Calculated properties

1. (010)-oriented ReCoP surface (Pnma), 3.8-Å-thick slab: vdW-DF-C09 electron work function 5.13 eV
2. CoAl$_3$ (Pm-3m), Ni$_{\mathrm{Co}}$ center, doped with 11.1% nickel: DFT (PBE) density of states within about 0.4 eV of the Fermi energy 0.400 states/eV per atom
3. Al2NP (R3m), (11-20) surface, 8.6 Å film: DFT (PBE) conduction band minimum below the vacuum level 4.29 eV
4. FeB-type MnB (Pnma), (001) surface, 6.2 Å film: DFT (PBE) magnetic moment 0.84 μB/atom
5. (001)-oriented rock-salt SnTe surface, 6.3-Å-thick slab: DFT (r2SCAN) calculated minimum direct band gap 0.837 eV [experiment: bulk SnTe (Fm-3m): band gap = 0.2 eV]
6. (11-20)-oriented SrHfCO surface (R3m), 6.9-Å-thick slab: MACE-MPA-0 (machine-learned potential) γ$_{surf}$ 1.03 J m⁻²
7. InGaSeTe (P3m1), 2D slab, 1-layer slab: DFT-LDA E$_{form}$ -0.36 eV/atom
8. (110)-oriented LaB$_5$C surface (P4mm), 8.8-Å-thick slab: r2SCAN+SOC (remark: doubtful: it includes the strain energy of another functional's geometry) γ$_{surf}$ 1.98 J m⁻²